First-principles data

formula & symmetry & functional & result & measured \\
\hline
monoclinic Bi₂CeLi₃Se₆ & C2/m, monoclinic & r2SCAN & cell volume per atom 25 A^3/atom & - \\
Ba$_{6}$Bi$_{2}$Al$_{12}$O$_{27}$ & R3, #146 & r2SCAN & theoretical E$_{g}$ 4.0 eV & - \\
RbPbBi & Imm2, #44 & r2SCAN+rVV10 & intraband plasma frequency 3.96 eV; RMS Fermi velocity 10.6 ×10⁵ m/s; ρλ 33.5 ×10⁻¹⁶ Ω m²; smallest intraband plasma frequency 0.41 eV; ħω_p (max) 4.86 eV; product of resistivity and electron mean free path along the most favourable axis 22.2 ×10⁻¹⁶ Ω m² & - \\
CsBCl$_{4}$ & P4$_{2}$/nmc, #137 & r2SCAN+rVV10 shifted to the HSE06 gap & long-wavelength limit of the optical refractive index n$_{∞}$ 1.62; ε$_{∞}$ 2.63; refractive index at a wavelength of 589 nm 1.64; zero-frequency electronic birefringence Δn(0) 0.001; refractive-index anisotropy at 589 nm 0.001; Abbe's number 58 & - \\
K$_{3}$HCl$_{2}$ & P$\bar{3}$m1, #164 & r2SCAN & E$_{g}$ (r2SCAN, no SOC) 4.24 eV & - \\
Sr$_{2}$BiPtO$_{6}$ & C2/m, #12 & HSE06 & largest magnitude of the magnetisation integrated over one Pt-centred atomic sphere 0.47 μ_B & - \\
trilithium niobate & C2/m, #12 & r2SCAN & average net Bader charge per Li atom 0.90 e; average net Bader charge per Nb atom 2.80 e; average net Bader charge per O atom -1.38 e & - \\
BaPt5Ga3 & Cmcm & r2SCAN & theoretical E$_{g}$ 0.0 eV & - \\
ZnCm6Si2S14 & P3 & r2SCAN & E$_{form}$ -1.8 eV atom⁻¹ & - \\
Y$_{2}$IrAu & Fm$\bar{3}$m, #225 & r2SCAN & colour parameter L* 70; a* 2; CIELAB b* 4; C* 4 & - \\
SrAgCuSe$_{2}$ & C2/m, #12 & r2SCAN & V$_{zz}$(Cu) 7.93 ×10²¹ V/m²; asymmetry parameter η of the Cu EFG tensor 0.30; Cu quadrupolar coupling constant C$_{Q}$ (absolute value) 42.2 MHz; highest NQR transition frequency for Cu 21.4 MHz & - \\
Cs$_{2}$RuO$_{2}$F$_{4}$ & C2/m, #12 & r2SCAN & electron DOS mass m$_{de}$ 12 m_0; effective density of states at the conduction band edge at room temperature 1.1e+21 per cm³; energy separation between the two lowest conduction bands 0.03 eV; effective mass of a hole (m*$_{h}$) 34 m_0; density-of-states mass m$_{d}$* for holes 30 m_0; VB effective density of states at room temperature 4.2e+21 per cm³ & - \\
Li3(SO3)(OH) & P21/m & r2SCAN with spin–orbit coupling & valence-band spin splitting 0.00 meV; linear-in-k valence-band spin-splitting parameter 0.00 eV Å; energy separation of the spin-split conduction bands 0.00 meV; spin-splitting coefficient α for conduction electrons 0.00 eV Å & - \\
Cs$_{4}$Pd(PO$_{4}$)$_{2}$ & P$\bar{1}$, #2 & r2SCAN shifted to the HSE06 gap & long-wavelength limit of the optical refractive index n$_{∞}$ 1.65; ε$_{∞}$ 2.73; refractive index at a wavelength of 589 nm 1.67; zero-frequency electronic birefringence Δn(0) 0.123; refractive-index anisotropy at 589 nm 0.143; Abbe's number 41 & - \\
YPd2Ge & Pnma & r2SCAN & minimum palladium–germanium bond distance d$_{min}$ 2.52 Å; minimum yttrium–germanium bond distance d$_{min}$ 3.00 Å & - \\
lithium hypomanganate & Pmn2$_{1}$, #31 & HSE06 & theoretical E$_{g}$ 3.5 eV & - \\
La4PtAu3 & Pmm2 & r2SCAN & bare conduction-electron plasma energy E$_{p}$ 4.17 eV; minimum Drude plasma frequency over polarization directions 3.82 eV; ħω of the lowest plasmon 11.86 eV; −ε$_{1}$/ε$_{2}$ at 633 nm 0.64; solar energy absorption of an opaque layer 40 %; luminous transmittance of a 10 nm thick film 44 % & - \\
Rb$_{5}$GeP$_{3}$ & Pnma, #62 & r2SCAN+rVV10 & ΔE(VB1–VB2) 0.00 eV & - \\
Cs$_{2}$CuI$_{3}$Br & Immm, #71 & r2SCAN+rVV10 & theoretical E$_{g}$ 0.0 eV & - \\
RbMoCl$_{6}$ & Cm, #8 & HSE06 & theoretical lowest direct bandgap 1.52 eV & - \\
MgGa$_{2}$Al$_{6}$ & C2/m, #12 & r2SCAN & optical reflectivity R at 450 nm 90 %; optical reflectivity R at 550 nm 90 %; optical reflectivity R at 633 nm 88 %; optical reflectivity R at 650 nm 87 % & - \\
Ca$_{2}$Au$_{4}$Al$_{3}$ & Cmce, #64 & r2SCAN & ρλ figure of merit along the worst transport axis 21.2 ×10⁻¹⁶ Ω m² & - \\
Sr3GaIrO7 & Cm & r2SCAN & E$_{form}$ -2.3 eV atom⁻¹ & - \\
FePd$_{3}$ & Imm2, #44 & r2SCAN & elastic shear modulus 49.9 GPa; modulus of elasticity 137 GPa; Poisson ratio 0.37; volumetric mass density 10.8 g/cm3; bulk modulus B 175 GPa; elastic anisotropy (universal index) 1.0 & FePd3 (atomically ordered cubic (Cu3Au type), Pm-3m): bulk modulus = 183 GPa (high-pressure powder neutron diffraction) \\
WMnIr6 & P4/mmm & r2SCAN & density of electronic states at ε$_{F}$ 0.57 per eV per atom & - \\
CsLuFeO$_{3}$ & Cmcm, #63 & r2SCAN+U & electron effective mass 0.92 m_0 & - \\
Sr2ZnSbAs & Cmc21 & r2SCAN+rVV10 shifted to the HSE06 gap & theoretical absorption onset relative to the band gap 0.30 eV; photon energy at which the direct absorption coefficient reaches 10 μm⁻¹ 2.17 eV; linear absorption coefficient (direct transitions, 589 nm) 9.4 per μm; limiting efficiency of a 0.5-micrometre-thick solar cell based on the direct absorption spectrum 20.5 % & - \\
manganese hexafluorozirconate & C2/m, #12 & r2SCAN+U+rVV10 & occupation n_3d per Mn atom 5.1; DOS-weighted average of E − E$_{VBM}$ over occupied Mn 3d states -1.71 eV; occupation n_4d per Zr atom 1.5; DOS-weighted average of E − E$_{VBM}$ over occupied Zr 4d states -5.29 eV; occupation n_2p per F atom 5.6; DOS-weighted average of E − E$_{VBM}$ over occupied F 2p states -4.23 eV & - \\
lutetium digermanate & P$\bar{1}$, #2 & r2SCAN & electron DOS mass m$_{de}$ 0.40 m_0; effective density of states at the conduction band edge at room temperature 6.3e+18 per cm³; energy separation between the two lowest conduction bands 1.31 eV; effective mass of a hole (m*$_{h}$) 4.3 m_0; density-of-states mass m$_{d}$* for holes 5.8 m_0; VB effective density of states at room temperature 3.5e+20 per cm³ & - \\
IrPd$_{2}$Zn$_{8}$ & Immm, #71 & r2SCAN & Im ε$_{inter}$ at ħω = 0.5 eV 43; Im ε$_{inter}$ at ħω = 0.75 eV 37; Im ε$_{inter}$ at ħω = 1 eV 30; Im ε$_{inter}$ at ħω = 1.25 eV 21; Im ε$_{inter}$ at ħω = 1.5 eV 17; Im ε$_{inter}$ at ħω = 2 eV 18 & - \\
Y2PdCu3Ge4 & P-4m2 & r2SCAN & minimum copper–germanium bond distance d$_{min}$ 2.34 Å; minimum palladium–germanium bond distance d$_{min}$ 2.48 Å; minimum yttrium–germanium bond distance d$_{min}$ 3.14 Å & - \\
Ti$_{2}$MoCo & Fm$\bar{3}$m, #225 & r2SCAN & net magnetization 0.0 μB/atom & - \\